Computed values

We ran r²SCAN on Y2O3 in P-421c and found that its unit cell dimension a is 7.769 angstrom, its c lattice constant is 5.905 angstrom, its volumetric mass density is 4.209 g/cm3, its average nearest-neighbor distance is 2.164 angstrom, its minimum first-shell coordination distance d_min of Y is 2.158 angstrom and its distance from Y to its farthest first-shell neighbor is 2.334 angstrom. As measured, Y2O3 (cubic, Ia-3) has a density of 5.03 g/cm³ (theoretical density).
We ran PBEsol on HoAs in Fm3̄m (remark: not the ground state) and found that its unit cell dimension a is 5.725 angstrom, its volumetric mass density is 8.488 g/cm3, its average nearest-neighbor distance is 2.863 angstrom, its minimum first-shell coordination distance d_min of Ho is 2.863 angstrom and its distance from Ho to its farthest first-shell neighbor is 2.863 angstrom. Experiment gives it a = 5.769 Å (NaCl type).
We ran PBEsol on Y₆ScAlN₈ in P2/m and found that its unit cell dimension a is 5.815 angstrom, its b-axis length is 3.340 angstrom, its c lattice constant is 11.03 angstrom, its volumetric mass density is 5.643 g/cm3, its average nearest-neighbor distance is 2.339 angstrom and its ∠(a, c) of the conventional cell is 99.78 degrees.
We ran PBEsol on Mg₂NCl in R3̄m and found that its unit cell dimension a is 3.286 angstrom, its c lattice constant is 17.78 angstrom, its volumetric mass density is 2.940 g/cm3, its average nearest-neighbor distance is 2.291 angstrom, its minimum first-shell coordination distance d_min of Mg is 2.146 angstrom and its distance from Mg to its farthest first-shell neighbor is 2.146 angstrom. Experiment gives it a = 3.299, c = 17.857 Å (powder X-ray diffraction).